First-principles data

## molybdenum phosphide (MoP) in P63/mmc, -1% isotropic strain within the (0001) plane
PET-OMat-S (machine-learned potential) results
remark: without LO-TO splitting
highest zone-center phonon: 454 cm-1
lab value: unstrained MoP (P-6m2): highest zone-centre phonon = 409 cm⁻¹ (single crystal, Raman at room temperature)

## Pt5Cu7 in Cmmm
EAM (force field) results
lowest optical phonon at the zone centre (negative if imaginary): 42.15 cm⁻¹